r²SCAN+rVV10 run on CsMn₂SbO [I4mm, #107] finished: density ρ = 5.43 g/cm^3, energy relative to the most stable decomposition products = 215 meV/atom, cohesive energy (E_coh) = 3.55 eV atom⁻¹, electronic density of states at the Fermi level N(E_F) = 0.09 per eV per atom
r²SCAN run on TiCoH₃ [Cmcm, #63] finished: density ρ = 5.33 g/cm^3, energy relative to the most stable decomposition products = 20 meV/atom, cohesive energy (E_coh) = 3.59 eV atom⁻¹, electronic density of states at the Fermi level N(E_F) = 0.30 per eV per atom
r²SCAN run on Cs₂AuI₇ [I4/mmm, #139] finished: atomic volume = 48.5 Å3/atom
r²SCAN+rVV10 run on Ba₂AuN [Fd-3m, #227] finished: density ρ = 7.25 g/cm^3, energy relative to the most stable decomposition products = 102 meV/atom, cohesive energy (E_coh) = 3.89 eV atom⁻¹
r²SCAN+rVV10 run on Rb₂USe₄ [I4/mmm, #139] finished: atomic volume = 35.1 Å3/atom
HSE06 run on TlHg₂AuO₄ [I4/m, #87] finished: calculated band gap = 2.51 eV
r²SCAN run on KCa(CO₃)F [P-6m2, #187] finished: ΔH_f = -2.62 eV atom⁻¹
PET-OMat, by classical dynamics run on Na₈Sr₃MgNi₄F₂₄ [P1, #1], element: Na, temperature: 800, vacancies: 4 (remark: an upper limit) finished: log10 of the Na tracer diffusion coefficient (or its upper bound) at 800 K with 4% Na vacancies, from MD with a universal interatomic potential = -6.57 cm²/s, log10 partial ionic conductivity of sodium at 800 K with 4% of Na sites unoccupied (MD with a universal ML force field, value or upper bound) = -1.93 S/cm
r²SCAN run on LiMnO3 [Cc] finished: spin polarisation of the current along its most favourable direction = 0.0 %, maximal altermagnetic spin-splitting energy = 0.00 eV, average altermagnetic spin splitting = 0.000 eV, stabilization energy of the best altermagnetic state over the best non-altermagnetic state = -125.9 meV per magnetic atom
GGA-PBE run on Ba₂SrMoO₆ [Fm-3m, #225] finished: total magnetic moment per atom = 0.00 μB/atom
r²SCAN run on ScRh₃B [P3m1, #156], no spin finished: calculated band gap = 0.00 eV
r²SCAN+U run on KFeBr₃ [Pnma, #62] finished: calculated minimum direct energy gap = 3.35 eV
HSE06 run on NaMnF3 [Cmcm] finished: atomic volume = 12.5 Å3/atom; vs expt.: NaMnF3 (Pnma): volume 12.76 Å³/atom (diffraction)
r²SCAN run on Ni2FeAl [I4/mmm] finished: total magnetic moment per atom = 0.99 μB/atom
LDA run on TaCo2Ni7 [P4/nmm], compare: mixture finished: volume in the local-density approximation = 10.68 Å3/atom, E_form calculated within the LDA = -0.138 eV atom⁻¹, maximum local magnetic moment (LDA) = 1.73 μ_B
GGA-PBEsol run on Cd₃Fe(SO₄)₄ [Pm, #6] finished: density ρ = 4.47 g/cm^3
r²SCAN run on SrMo₂O₇ [Fmm2, #42] finished: density ρ = 5.10 g/cm^3, energy relative to the most stable decomposition products = 154 meV/atom, cohesive energy (E_coh) = 5.63 eV atom⁻¹
HSE06 run on Ba₂PI [R-3m, #166] finished: atomic volume = 40.7 Å3/atom
r²SCAN run on Tb₂MgS₄ [Cmc2₁, #36] finished: density ρ = 5.13 g/cm^3, energy relative to the most stable decomposition products = 16 meV/atom; vs expt.: Tb2MgS4 (MnY2S4 type): density 5.15 g/cm³ (X-ray)
r²SCAN+U+rVV10 run on Mn₃W₂Br₁₂ [C2/m, #12] finished: density ρ = 4.97 g/cm^3, energy relative to the most stable decomposition products = 26 meV/atom
GGA-PBE run on Cr₂OS₂ [P4/mmm, #123] finished: density ρ = 2.80 g/cm^3, cohesive energy (E_coh) = 4.51 eV atom⁻¹
r²SCAN run on AuCrS₂ [P6₃/mmc, #194] finished: ΔH_f = -0.76 eV atom⁻¹
DD-r²SCANH with spin-orbit coupling run on Mg₅SeS₄ [R-3m, #166] finished: calculated band gap = 3.65 eV
r²SCAN run on Pt₂Sn₃Sb₃ [R-3, #148] finished: density ρ = 8.81 g/cm^3, energy relative to the most stable decomposition products = -10 meV/atom, cohesive energy (E_coh) = 3.99 eV atom⁻¹, electronic density of states at the Fermi level N(E_F) = 0.22 per eV per atom
r²SCAN run on Ca₂RhH₅ [I4mm, #107] finished: density ρ = 3.35 g/cm^3, energy relative to the most stable decomposition products = -10 meV/atom, cohesive energy (E_coh) = 3.34 eV atom⁻¹; vs expt.: Ca2RhH5 (fluorite-type metal lattice, Fm-3m): density 3.4 g/cm³
HSE06 run on PbPtF₆ [R-3, #148] finished: calculated minimum direct energy gap = 4.56 eV, density ρ = 7.80 g/cm^3, energy relative to the most stable decomposition products = 20 meV/atom; vs expt.: PbPtF6 (BaGeF6 type, R-3m): density 7.98 g/cm³ (powder)
r²SCAN run on CaCuO₂Br [Cmcm, #63] finished: clamped-ion permittivity ε_∞ computed with the r2SCAN functional = 4.40
r²SCAN+U run on KV₂F₇ [I4/mmm, #139] finished: largest site-resolved magnetic moment = 1.42 μ_B, saturation magnetic polarisation J_s = 0.00 T, ferromagnetic stabilization energy relative to the lowest competing magnetic order = -9 meV per magnetic atom
r²SCANh run on LuZr₂O₅F [Imm2, #44] finished: calculated minimum direct energy gap = 5.42 eV, density ρ = 7.34 g/cm^3, energy relative to the most stable decomposition products = 59 meV/atom
r²SCAN+rVV10 run on NaCl-type SnAs finished: density ρ = 6.85 g/cm^3, energy relative to the most stable decomposition products = -8 meV/atom, cohesive energy (E_coh) = 3.35 eV atom⁻¹, electronic density of states at the Fermi level N(E_F) = 0.30 per eV per atom
r²SCAN+rVV10 run on NaTlCl₂ [R-3m, #166] finished: total magnetic moment per atom = 0.00 μB/atom
r²SCAN+rVV10 run on rocksalt EuS finished: atomic volume = 24.8 Å3/atom; vs expt.: volume 26.58 Å³/atom (diffraction)